Computed values

WTi (Pmm2); r2SCAN; formation energy: 0.06 eV per atom
PbSr2 (Fm-3m); GLLB-SC; hole mass (harmonic mean over directions): 0.859 m_e
SnPbSi2O8 (Cmm2); HSE06; formation energy: -1.83 eV per atom
LaPt2As2 (I4/mmm); SCAN+rVV10; density of states within about 0.2 eV of the Fermi level: 0.453 states/eV per atom
Pd4HfMg3 (P4/mmm); PBEsol; volume: 16.2 Å³ per atom
Cu2MgGeO4 (I-4); MS2 (remark: doubtful: it includes the strain energy of another functional's geometry); formation energy: -1.43 eV per atom
Hf2CN4 (P-3m1), -1% uniaxial strain along [0001]; HSE06; volume: 12.1 Å³ per atom
wurtzite CdSe (P63mc), at 4 GPa; PET-OMat-S (machine-learned potential); volume: 27.7 Å³ per atom [observed: CdSe (P63mc) at ambient pressure: volume 28.05 Å³/atom (diffraction)]
HgCd3Te4 (Amm2); PBEsol; lowest optical phonon at the zone centre (negative if imaginary): 21.55 cm⁻¹; mean lattice thermal conductivity at 300 K: 2.277 W/(m K); mean lattice thermal conductivity at 300 K with a single isotope of each element: 2.293 W/(m K)
Bi3SbS4Te2 (Pm); optB86b-vdW; formation energy: -0.32 eV per atom
YC2 (Cmmm); HSE06; calculated band gap: 0.00 eV [observed: YC2 (CaC2 type (C11a), body-centred tetragonal, I4/mmm): band gap 0 eV (a metal, no gap)]
ordered Ga0.25Sc0.25In0.5N (C2/m); r2SCAN; formation energy: -0.50 eV per atom
Cd3ZnBa (I4mm); vdW-DF2; lowest optical phonon at the zone centre (negative if imaginary): 61.25 cm⁻¹
C3BrN (P21/m); rVV10 (remark: doubtful: it relaxed to a cell whose proportions differ from the given one's by over 8%); hole mass (harmonic mean over directions): 1.374 m_e; shear modulus (Hill average): 7.30 GPa; Young's modulus (Hill average): 18.98 GPa; Poisson's ratio (Hill average): 0.299
Al2PtIr (Pmmm); MACE-MPA-0 (machine-learned potential); bulk modulus: 241 GPa
hcp Fe (P63/mmc); PBEsol; density of states within about 0.2 eV of the Fermi level: 1.176 states/eV per atom; mean Fermi velocity: 3.793 10⁵ m/s